r2SCAN gives the (10-11) surface of Y3Pd3Ag2 (space group P63/mcm) (8.8 Å film) a workfunction of 3.52 eV.
r2SCAN gives Ru on the Fe site (14-fold site) in tetragonal NbV4Fe5 (space group P4/mmm) (1 out of 20) (remark: doubtful) a length of lattice vector a of 2.944 Å, a c of 15.07 Å, a doped-site bond distance d_avg, averaged over the 14 nearest neighbours of 2.727 Å and a per-atom volume change ΔV/V_0 of -0.057 %.
rMS-RPBEl gives a (10-10)-oriented trigonal Zn2Al3 surface (space group P-3m1) (9.7 Å thin film) a theoretical bandgap of 0.00 eV.
LDA predicts that rhombohedral Cd2BiSbO6 (space group R3) has an elastic constant C33 of 131.2 GPa, an elastic constant C44 of 32.26 GPa, a maximum zone-centre vibrational frequency of the computational cell of 631.8 1/cm, a Poisson's ratio from the Hill-averaged bulk and shear moduli of 0.357, a speed of sound (longitudinal, polycrystalline) of 4.691 km/s and a v_t (polycrystal) of 2.213 km/s.
rev-vdW-DF2 gives rhombohedral V2Ta3Nb2C7 (space group R3m) a density of states within about 0.4 eV of the Fermi energy of 0.398 states/eV per atom.
PBEsol gives trigonal RbCdInCl6 (space group P312) a formation energy per atom of -1.39 eV/atom.
PBEsol predicts that tetragonal NbPd (space group P4/mmm) has a lowest ω_opt(Γ) (< 0 if imaginary) of 146.8 1/cm.
r2SCAN+rVV10 predicts that the (10-10) surface of Pd7Cu4Ga (space group P-3m1) (11.0 Å film) has a density of states within about 0.2 eV of the Fermi energy of 0.454 states/eV per atom.
r2SCAN+rVV10 gives Mn on the Nb site in monoclinic Ba2LaNbO6 (space group C2/m) (1 out of 4) an energy of substitution of 5.68 eV.
PBEsol predicts that Ir substituting for Zn in zinc-blende ZnSe (space group F-43m) (1 in 16) has a total magnetic moment per cell of 3 μB and a maximum site-projected spin moment of 1.358 μB.
PBEsol predicts that the (110) surface of ZrPtIn (space group F-43m) (11.2 Å film) has a workfunction of 4.06 eV.
MGGAC gives a (100) slab of Ca2MgPt2 (approximately 9 Å thick) a workfunction of 3.33 eV.
LDA predicts that a (100)-oriented tetragonal ZnIn2SnSb4 surface (space group I-42m) (16.0 Å thin film) has a theoretical bandgap of 0.35 eV.
r2SCAN gives a (010)-oriented monoclinic Si5CGe4 surface (space group Cm) (5.6 Å thin film) (remark: doubtful: it includes the strain energy of another functional's geometry) a surface formation energy of 1.26 J/m^2.
r2SCAN gives Se on the Cd site in stannite Cu2CdGeTe4 (1 out of 4) an energy of substitution of 2.04 eV.
r2SCAN gives tetragonal La2Rh3CuAl4 (space group P-4m2) a length of lattice vector a of 4.289 Å and a c of 10.25 Å.
r2SCAN predicts that trigonal MnNiSe2 (space group P-3m1) has a length of lattice vector a of 3.780 Å, a c of 6.027 Å, a D_calc of 6.046 g/cc, a nearest-neighbor distance averaged over all atoms of 2.619 Å and a shortest interatomic contact of 2.584 Å.
PBEsol predicts that Bi substituting for Nb (site 1 of 3) in Nb6CN5 (space group P-6m2) (1 in 24) has an energy of substitution of 6.44 eV.
PBEsol predicts that Nb on the Sc site (next to 8 Sc and 4 Zr) in tetragonal MgSc4Zr (space group P4/mmm) (1 out of 16) has an energy of substitution of 0.31 eV.
PBEsol gives the (010) surface of Al5NP3As (space group Imm2) (3.8 Å film) a valence band maximum below the vacuum level of 5.43 eV.
PBEsol+SOC gives a (110)-oriented orthorhombic Pt3Ni surface (space group Pmmm) (4.4 Å thin film) a workfunction of 5.59 eV.
HSE06 gives Cs on the Rb site in tetragonal RbLiTe (space group P4/nmm) (1 out of 16) a theoretical widest band gap in the vicinity of the Fermi level of 3.087 eV and a theoretical energy gap between occupied and unoccupied states of 3.087 eV.
SOGGA11 predicts that a neutral missing In atom in tetragonal Sc2NiIn (space group P4/mmm) (32 atoms per supercell, pure elements as reference) (remark: doubtful: it includes the strain energy of another functional's geometry) has a defect formation enthalpy ΔH_f of 1.33 eV.
r2SCAN gives the (010) surface of La5CoAu2 (space group Pbam) (18.6 Å film) a theoretical bandgap of 0.00 eV.
HISS predicts that a (11-20)-oriented rhombohedral HgZn4SeTe4 surface (space group R3m) (6.4 Å thin film) has a theoretical bandgap of 2.58 eV.
vdW-DF-cx gives a neutral missing Ti atom in tetragonal BaTi2Nb2O6 (space group P4/mmm) (33 atoms per supercell, pure elements as reference) (remark: doubtful: it includes the strain energy of another functional's geometry) a defect formation enthalpy ΔH_f of 4.69 eV.
PBEsol gives LaHfSbO6 (space group P312) a formation energy per atom of -2.84 eV/atom.
HSE03 predicts that a (11-20)-oriented rhombohedral InGaAl3P5 surface (space group R3m) (3.9 Å thin film) has a theoretical minimum direct energy gap of 2.786 eV.
r2SCAN+rVV10 predicts that Cl on the F site in monoclinic SnFBr (space group P21/m) (1 out of 12) has an energy of substitution of 2.27 eV.
PBEsol predicts that the (100) surface of Rh4Ni3Ge (space group I4/mmm) (3.8 Å film) has a density of states within about 0.2 eV of the Fermi energy of 1.518 states/eV per atom, a spin polarisation near the Fermi level of -42.95 % and a maximum site-projected spin moment of 0.853 μB.
PET-OMat-S (machine-learned potential) gives K2MnCl6 (space group Fm-3m) an average volume per atom of 26.9 Å³/atom. Experiment gives it a volume of 24.92 Å³/atom (diffraction).
WC gives neutral interstitial N in tetragonal Mg14InSn (space group P4/mmm) (32 atoms/cell) a density of states within about 0.4 eV of the Fermi energy of 0.399 states/eV per atom.